DFT results

r²SCAN+rVV10 predicts that AgZn2GaTe4 [I-42m] has a density of 5.84 g/cm^3, a formation energy ΔE$_{cp}$ relative to the most competing phases of 5 meV/atom and a cohesive energy of the solid of 2.86 eV atom⁻¹.
r2SCAN meta-GGA gives scheelite-type barium tungstate [I4$_{1}$/a, no. 88] an electronic dielectric permittivity ε$_{el}$ (r2SCAN meta-GGA) of 3.27.
r2SCAN meta-GGA gives AgBiSCl2 [Cmcm] a highest nuclear quadrupole resonance frequency of ²⁰⁹Bi of 75.2 MHz.
r²SCAN+rVV10 predicts that GaSbO3 [R3m] has a volume per atom of 12.4 Å³ per atom.
r²SCAN+rVV10 predicts that lutetium telluride (Lu$_{8}$Te) [P$\bar{6}$2m, no. 189] has a formation energy from the elements of -0.32 eV atom⁻¹.
HSE06 hybrid DFT predicts that Ta$_{3}$Rb$_{4}$SbO$_{12}$ [R3m, no. 160] has a formation energy from the elements of -2.34 eV atom⁻¹.
r²SCAN, of the electrons alone gives zinc uranate [Imma, no. 74] a birefringence of 0.415 and a RI of 2.341.
HSE06 hybrid DFT gives ZnSiP$_{2}$S$_{8}$ [P$\bar{4}$2m, no. 111] a computed direct gap E$_{g}$^dir of 2.51 eV.
HSE06 hybrid DFT gives magnesium indium telluride [I$\bar{4}$2m, no. 121] a computed direct gap E$_{g}$^dir of 1.52 eV.
DFT (PBEsol) predicts that ZrRuAs [P-62m] has a phonon-limited resistivity along the most conductive direction at 300 K of 72.25 uOhm cm, a resistivity anisotropy ρ$_{max}$/ρ$_{min}$ of 5.01, a Ziman resistivity ρ$_{e}$-ph at T = 77 K of 27.38 uOhm cm, a temperature coefficient of the phonon-limited resistivity at 300 K of 0.355 % per K, a Drude relaxation time at 300 K of 3.7 fs and a plasma frequency (PBEsol) of 2.91 eV.
HSE06 hybrid DFT gives MgGe$_{2}$As$_{2}$S$_{2}$ [R$\bar{3}$m, no. 166] a computed E$_{g}$ of 1.83 eV.
G0W0@r²SCAN (with r²SCAN's spin-orbit coupling added) predicts that antimony sulfoiodide [P3m1, no. 156] has a computed smallest direct gap from G0W0 with spin-orbit coupling of 1.81 eV and a computed offset of the smallest direct gap above the band gap in G0W0 with SOC of 0.19 eV.
the Bethe-Salpeter equation (on r²SCAN's bands) gives barium carbonate [P6$_{3}$mc, no. 186] (gap: HSE06) a lowest singlet exciton binding energy from the Bethe–Salpeter equation of 2.139 eV, a first bright exciton energy above S$_{1}$ of 1573 meV, a total oscillator strength density of the lowest-lying bright exciton of 0.84 per nm³, a polarization-maximized oscillator strength of the lowest bright excitonic transition of 1.3 per nm³ and an E(S$_{1}$) − E(T$_{1}$) of 227.3 meV.
HSE06 hybrid DFT predicts that strontium iodide [Pnnm, no. 58] has a computed direct gap E$_{g}$^dir of 4.87 eV.
r2SCAN meta-GGA predicts that Sb$_{2}$BrClF$_{4}$ [Pm, no. 6] has a magnetization M of 0.00 μB/atom.
r²SCAN+rVV10 gives lutetium indium selenide (LuInSe$_{2}$) [R$\bar{3}$m, no. 166] a magnetization M of 0.00 μB/atom.
r²SCAN+rVV10 predicts that sodium indium sulfide (Na$_{7}$InS$_{3}$) [P$\bar{3}$m1, no. 164] has a density of 2.31 g/cm^3, a formation energy ΔE$_{cp}$ relative to the most competing phases of 60 meV/atom, a cohesive energy of the solid of 2.82 eV atom⁻¹ and an electronic DOS g(E$_{F}$) of 0.23 per eV per atom.
HSE06 hybrid DFT predicts that lanthanum scandium oxide (La$_{3}$ScO$_{6}$) [P2$_{1}$/c, no. 14] has a low-frequency dielectric constant of 42.2.
r2SCAN meta-GGA predicts that LiZn4N3 [R-3m] has a formation energy from the elements of -0.12 eV atom⁻¹.
PBEsol, harmonic gives rock-salt nickel oxide a PBEsol frequency of the lowest zone-center optical mode (imaginary given as negative) of 323 cm⁻¹, an ω$_{max}$(Γ) (PBEsol, no NAC) of 373 cm⁻¹, a PBEsol-calculated frequency of the lowest-lying cell-doubling phonon (negative for an unstable mode) of 163 cm⁻¹, a largest imaginary phonon frequency from PBEsol (shown as negative, 0 if none) of 0 cm⁻¹, a PBEsol highest phonon frequency ω$_{max}$ of 439 cm⁻¹ and a PBEsol mean phonon frequency ⟨ω⟩ of 280 cm⁻¹. As measured, it has a highest zone-centre phonon of 399 cm⁻¹ (at room temperature, by infrared reflectivity, on a single crystal).
HSE06 hybrid DFT predicts that bismuth triiodide [R$\bar{3}$c, no. 167] has a computed E$_{g}$ of 1.85 eV. In experiments on BiI3 (rhombohedral R-3), the optical gap is 1.67 eV (single crystal).
an independent-particle absorption spectrum (r²SCAN+rVV10, shifted to G0W0's gap) predicts that ordered Ta$_{0.5}$Nb$_{0.5}$TeI [Cm, no. 8] (gap: G0W0, wavelength: 1064, thickness: 500) has a computed absorption onset relative to the band gap of 0.03 eV.
r²SCAN+D4 predicts that zirconium telluride (Zr$_{2}$Te$_{3}$) [P3m1, no. 156] has a volume per atom of 27.9 Å³ per atom.
PET-MAD, harmonic (on a structure that the potential relaxed and DFT didn't) gives ordered Rb$_{0.5}$Na$_{0.5}$ZnP [Pmma, no. 51] (element: Na) a lowest Γ-point optical phonon frequency from a machine-learned potential (negative if imaginary) of 42 cm⁻¹, a highest zone-centre mode wavenumber from an ML force field neglecting LO/TO splitting of 357 cm⁻¹, a minimum phonon frequency over cell-doubling q-points with a machine-learned interatomic potential (negative values denote imaginary frequencies) of 22 cm⁻¹, a most negative phonon frequency (MLIP, 0 if no imaginary modes) of 0 cm⁻¹, a highest phonon frequency from a machine-learned interatomic potential of 379 cm⁻¹ and an average vibrational frequency calculated with a machine-learned force field of 167 cm⁻¹.